Computed values

AlGeTaN4 [P21/m] (no spin) was studied in r²SCAN+rVV10, where its volume equals 11 Å³/atom.
BaAgSF [Cmme, orthorhombic] was studied in DFT (r2SCAN), where its volume equals 22 Å³/atom.
Within DFT (r2SCAN), aluminum molybdate [R-3, rhombohedral] is found to have a volume of 16 Å³/atom.
Within r²SCAN+rVV10, ZrGe2N4 [R-3m] is found to have a volume of 12 Å³/atom.
Hf$_2$As$_2$S$_7$ [Pm, monoclinic] was studied in r²SCAN+rVV10, where its volume equals 24 Å³/atom.
Within DFT (r2SCAN), CaGa4 [C2/m] is found to have a volume of 20 Å³/atom.
MgRu$_2$Sn [Fm-3m, cubic] was studied in DFT (r2SCAN), where its volume equals 16 Å³/atom.
L12 LaPd$_3$ [Pm-3m, cubic] was studied in DFT (r2SCAN), where its volume equals 19 Å³/atom. As measured, it has a volume of 18.85 Å³/atom (diffraction).
Within DFT (r2SCAN), LaIrGa$_2$Ge [I4mm, tetragonal] is found to have a volume of 20 Å³/atom.
α-germanium selenide [Pnma, orthorhombic] was studied in r²SCAN+D4, where its volume equals 24 Å³/atom. As measured, it has a volume of 22.57 Å³/atom (diffraction).
Within DFT (r2SCAN), CsHg [R-3m, rhombohedral] is found to have a volume of 59 Å³/atom.
Within HSE06+D3, ScGaN$_2$ [R3m, rhombohedral] is found to have a volume of 11 Å³/atom.
Within BEEF-vdW, Co7Al8 [P4/m] is found to have a volume of 12 Å³/atom.
MgMo$_6$S$_8$ [P-1, triclinic] was studied in DFT (r2SCAN), where its volume equals 19 Å³/atom.
La$_3$Mg$_4$Ge$_4$ [Immm, orthorhombic] was studied in DFT (r2SCAN), where its volume equals 24 Å³/atom.
CeAc$_2$O$_4$S [R-3m, rhombohedral] was studied in r²SCAN+U, where its volume equals 19 Å³/atom.
Within r²SCAN+rVV10, potassium tin tribromide [R-3, rhombohedral] is found to have a volume of 38 Å³/atom.
Ni$_3$OsP$_2$ [P-4m2, tetragonal] was studied in DFT (r2SCAN), where its volume equals 12 Å³/atom.
aluminum oxychloride [Pmmn, orthorhombic] was studied in HSE06+D3, where its volume equals 14 Å³/atom. When it is measured, the volume is 16.71 Å³/atom (diffraction).
Within DFT (PBE), CsPt$_2$Zn [P6$_3$/mmc, hexagonal] is found to have a volume of 29 Å³/atom.
Co$_2$P$_3$ [Cmc2$_1$, orthorhombic] (no spin) was studied in DFT (r2SCAN), where its volume equals 13 Å³/atom.
PbGeTeO$_6$ [P312, trigonal] was studied in r²SCAN+rVV10, where its volume equals 14 Å³/atom.
Within DFT (PBE), VCr [P4/nmm, tetragonal] is found to have a volume of 12 Å³/atom.
ZnAl2Se4 [I-4] was studied in r²SCAN+rVV10, where its volume equals 24 Å³/atom. Measurements on it find a volume of 23.58 Å³/atom (diffraction).